Formula; Symmetry; Case; Theory; Result; lab value
Fe3Si; Fm-3m; -; HSE03; "DOS within ~0.4 eV of EF 0.631 states/eV per atom; spin polarization near EF -62.11 %; largest atomic spin magnetic moment 2.887 μB"; ordered moment 2.4 μB (for Fe)
NbW3S7Se; Cm, monoclinic; -; r2SCAN+D3(BJ)-ATM; DOS within ~0.4 eV of EF 0.268 states/eV per atom; -
L12 Ag3In; -; substitutional Ru impurity at the Ag site, 1/24 substitution; DFT-r2SCAN; DOS within ~0.4 eV of EF 0.353 states/eV per atom; -
ZrPd2Sb (zirconium palladium antimonide); P6_3/mmc, hexagonal; substitutional Ge impurity at the Sb site, 1/8 substitution; DFT-r2SCAN; DOS within ~0.4 eV of EF 0.510 states/eV per atom; -